DFT (r2SCAN) predicts that rutile NbO₂ has a DOS near E_F (about ±0.2 eV) of 0.454 states/eV per atom.
DFT (LDA) gives YPb₃ in Pm3̄m, cubic a ν_H of 0.394, a longitudinal wave speed c_L in a polycrystal of 2.716 km s⁻¹, a polycrystalline transverse sound velocity of 1.136 km s⁻¹ and a Debye temperature (elastic) of 127.5 K.
DFT-PBEsol predicts that HfSiC2 in R3m (remark: doubtful) has a static ε_r of 17.0.
DFT-PBEsol gives Al₄SbAs₃ in P4̄3m, cubic ((001) biaxial strain, ε = -0.75%) (remark: without LO-TO splitting) a maximum zone-center phonon frequency (no LO-TO splitting) of 384 cm⁻¹.
DFT-PBEsol gives InAlNSb in P3m1, trigonal a volume per atom of 21.3 A^3/atom.
GFN1-xTB (tight binding) gives WMoSe₄ in P3̄m1, trigonal ((0001) biaxial strain, ε = +4.5%) a volume per atom of 20.8 A^3/atom.
WC gives Mn₃AlC in Pm3̄m, cubic (non-spin-polarized) (remark: doubtful: it includes the strain energy of another functional's geometry) an energy difference ΔE with respect to the ferromagnetically initialised state of 151.5 meV per Mn atom.
DFT-PBEsol gives BaSnN₂C₂S₂Cl₂ in Pm, monoclinic ((001) biaxial strain, ε = +1.6%) a volume per atom of 21.5 A^3/atom.
DFT (r2SCAN) gives ScAuGe in P63mc a cell length a of 4.325 Å, a lattice parameter c of 6.916 Å, a density of 9.323 g/cm3, an average nearest-neighbor distance ⟨d_NN⟩ of 2.677 Å, a shortest Au–X distance (X in the first shell) of 2.596 Å and a maximum first-shell bond length around gold of 2.839 Å. As measured, it has a = 4.308, c = 6.846 Å (X-ray diffraction).
DFT-PBE predicts that PtCu₂ in I4/mmm, tetragonal has a volume per atom of 13.3 A^3/atom.
rVV10 gives Ti₂Si₄C₅ in R3̄m, rhombohedral a volume per atom of 11.0 A^3/atom.
DFT-PBEsol gives a two-dimensional structure of RuFeCS a vacuum work function of 5.11 eV.